crystal & symmetry & case & functional & remark & result & experimental value \\
\hline
SnGe2Si3N8 & Pm & neutral Sn interstitial, 42-atom cell & GGA-PBE & - & calculated largest energy gap near the Fermi level 1.466 eV; calculated energy of the lowest unoccupied state relative to the highest occupied state 1.466 eV & - \\
ordered W$_{0.5}$Mo$_{0.5}$C & Pmm2 & neutral interstitial carbon, calculated in a cell of 32 atoms & GGA-PBEsol & - & largest host-atom relaxation distance 0.059 Å & - \\
Ca$_2$CuO$_2$Br$_2$ & I4/mmm & 2D sheet, 3 monolayers & PBE+D3(BJ) & - & N(E) within ~0.2 eV of E$_F$ 0.123 states/eV per atom & - \\
SbAsN2 & - & sheet & GGA-PBEsol & doubtful: it includes the strain energy of another functional's geometry & ΔE$_{mix}$ vs. isostructural 2D AsN and 2D SbN -2.625 meV/atom & - \\
B2 TiFe & - & (110)-oriented surface, thickness t = 4.1 Å & DFT-LDA & - & calculated band gap 0.0 eV & bulk TiFe (CsCl type, Pm-3m): band gap 0 eV (a metal, no gap) \\
GeSiN$_2$O & Cm & neutral oxygen-site vacancy (next to 2 Si), calculated in a cell of 30 atoms & GGA-PBEsol & - & average outward breathing displacement of the defect's nearest neighbours -0.236 Å; largest host-atom relaxation distance 0.244 Å & - \\
coccinite (HgI$_2$) & - & 2D sheet, 3 monolayers & PBE+D3(BJ) & - & electron affinity (EA) 4.7 eV & - \\
YAl$_2$N$_3$ & P2$_1$/m & (100)-oriented surface, thickness t = 11.1 Å & GGA-PBE & doubtful: it includes the strain energy of another functional's geometry & surface energy σ 2.6 J/m^2 & - \\
Pt$_2$Sn$_3$ & P6$_3$/mmc & - & GGA-PBEsol & - & N(E) within ~0.4 eV of E$_F$ 0.333 states/eV per atom & - \\
fergusonite YTaO$_4$ & C2/c & (010)-oriented surface, thickness t = 16.6 Å & revTPSS & doubtful: it includes the strain energy of another functional's geometry & surface energy σ 1.4 J/m^2 & - \\
RuNi & R$\bar{3}$m & - & GGA-PBE & - & N(E) within ~0.2 eV of E$_F$ 1.406 states/eV per atom & - \\
ZrS$_2$ & P6$_3$mc & 2D sheet, 3 monolayers & PBE+D3(BJ) & - & ⟨d$_{NN}$⟩ 2.559 Å; separation of the outermost nuclei along the surface normal 14.54 Å; mean layer spacing 5.809 Å & - \\
MoNi$_3$ & Pmmn & - & EAM (force field) & doubtful: it relaxed to a cell whose proportions differ from the given one's by over 8% & volume 12 Å³/atom & volume 11.90 Å³/atom (diffraction) \\
AuCuSb & Pmm2 & - & GGA-PBEsol & - & N(E) within ~0.2 eV of E$_F$ 0.366 states/eV per atom & - \\
ordered Ga$_{0.5}$Al$_{0.5}$As & Cm & - & PET-OMAD-S (machine-learned potential) & - & volume 23 Å³/atom & - \\
NaInSe$_2$ & R$\bar{3}$m & titanium substituting for indium, 14.3% Ti substitution & WC & - & maximum atom-resolved spin moment 0.553 Bohr magnetons & - \\
PbSe & Cmcm & Sb substituting for Se, 1 in 12 & PET-OMat-S (machine-learned potential) & doubtful: it includes the strain energy of another functional's geometry & substitutional energy 1.8 eV & - \\
TaWS$_4$ & P$\bar{6}$m2 & niobium substituting for tungsten, site fraction 1/4 & DFT-LDA & doubtful & N(E) within ~0.4 eV of E$_F$ 0.444 states/eV per atom & - \\
Ta$_2$NbC$_3$ & I4/mmm & (001)-oriented surface, thickness t = 20.0 Å & GGA-PBEsol & - & N(E) within ~0.2 eV of E$_F$ 0.296 states/eV per atom & - \\
Ca$_2$SbCl & P3m1 & - & DFT-LDA & - & calculated lowest direct band-gap energy E$_{dir}$ 1.269 eV & - \\
Zn2SeS & P-4m2 & - & DFT-LDA & - & bulk elastic modulus 79 GPa & - \\
3R-MoS$_2$ & - & 2D sheet, 2 monolayers & HSE & doubtful: the step to a band edge, which was taken from another method's bands, may not hold here & calculated band gap 1.8 eV & - \\
CoNiGeSi & P2$_1$ & - & SevenNet-0 (machine-learned potential) & - & enthalpy of formation -0.4 eV atom⁻¹ & - \\
Bi$_2$Te$_2$Se & R$\bar{3}$m & 2D sheet, 1 layer thick & PBE+D3(BJ) & - & energy of cleavage 0.4 J/m^2 & - \\